{"compound": "La2MnRu3As4", "space_group": "P-4m2", "method": "SevenNet-0 (machine-learned potential)", "Voigt–Reuss–Hill shear modulus [GPa]": 19.01, "Young's modulus (Voigt–Reuss–Hill average) [GPa]": 53.75, "elastic stiffness constant C11 [GPa]": 130.4, "elastic stiffness constant C12 [GPa]": 80.61, "elastic stiffness constant C13 [GPa]": 95.28, "elastic stiffness constant C33 [GPa]": 137.2}
{"compound": "rhombohedral Ta7Pd6", "space_group": "R-3m", "system": "in the Ta7Ni6 lattice", "method": "MACE-MPA-0 (machine-learned potential)", "Voigt–Reuss–Hill shear modulus [GPa]": 104.8, "Young's modulus (Voigt–Reuss–Hill average) [GPa]": 286.1, "elastic stiffness constant C11 [GPa]": 551.0, "elastic stiffness constant C12 [GPa]": 283.0, "elastic stiffness constant C13 [GPa]": 242.9, "elastic stiffness constant C33 [GPa]": 553.4}
{"compound": "orthorhombic La2Sc6SbAs7", "space_group": "Imm2", "method": "SevenNet-l3i5 (machine-learned potential)", "Voigt–Reuss–Hill shear modulus [GPa]": 33.91, "Young's modulus (Voigt–Reuss–Hill average) [GPa]": 87.85, "Poisson's ratio (Hill)": 0.295, "v_L (polycrystal) [km s⁻¹]": 4.700, "polycrystalline transverse sound velocity [km s⁻¹]": 2.533, "Debye characteristic temperature from elastic data [K]": 294.2}
{"compound": "orthorhombic Ti3InO", "space_group": "Cmcm", "method": "MACE-MPA-0 (machine-learned potential)", "Voigt–Reuss–Hill shear modulus [GPa]": 56.92, "Young's modulus (Voigt–Reuss–Hill average) [GPa]": 148.7, "Poisson's ratio (Hill)": 0.306, "v_L (polycrystal) [km s⁻¹]": 5.754, "polycrystalline transverse sound velocity [km s⁻¹]": 3.043, "Debye characteristic temperature from elastic data [K]": 412.2}
{"compound": "trigonal TlCaSbCl6", "space_group": "P312", "method": "PET-OMat-S (machine-learned potential)", "Voigt–Reuss–Hill shear modulus [GPa]": 5.15, "Young's modulus (Voigt–Reuss–Hill average) [GPa]": 13.75, "elastic stiffness constant C11 [GPa]": 27.93, "elastic stiffness constant C12 [GPa]": 16.71, "elastic stiffness constant C13 [GPa]": 9.51, "elastic stiffness constant C33 [GPa]": 12.88}
{"compound": "tetragonal Na2Zn2AsP", "space_group": "P-4m2", "method": "PET-OMAD-S (machine-learned potential)", "Voigt–Reuss–Hill shear modulus [GPa]": 14.79, "Young's modulus (Voigt–Reuss–Hill average) [GPa]": 40.68, "elastic stiffness constant C11 [GPa]": 77.62, "elastic stiffness constant C12 [GPa]": 54.40, "elastic stiffness constant C13 [GPa]": 30.35, "elastic stiffness constant C33 [GPa]": 102.3}
{"compound": "CO2", "space_group": "Cmce", "system": "at 0.5 GPa", "experiment": "CO2 (Pa-3) at ambient pressure: Poisson's ratio 0.26 (80 K); CO2 (solid, Pa-3) at ambient pressure: Young's modulus 13.12 GPa (80 K)", "method": "r2SCAN+D3(BJ)", "Voigt–Reuss–Hill shear modulus [GPa]": 6.13, "Young's modulus (Voigt–Reuss–Hill average) [GPa]": 15.92, "Poisson's ratio (Hill)": 0.298}
{"compound": "tetragonal TiPt2Al", "space_group": "P4/mmm", "system": "in the TiCu2Al lattice", "method": "EAM (force field)", "remark": "doubtful: it relaxed to a cell whose proportions differ from the given one's by over 8%", "Voigt–Reuss–Hill shear modulus [GPa]": 52.67, "Young's modulus (Voigt–Reuss–Hill average) [GPa]": 146.8, "elastic stiffness constant C11 [GPa]": 293.9, "elastic stiffness constant C12 [GPa]": 171.2, "elastic stiffness constant C13 [GPa]": 219.0, "elastic stiffness constant C33 [GPa]": 255.9}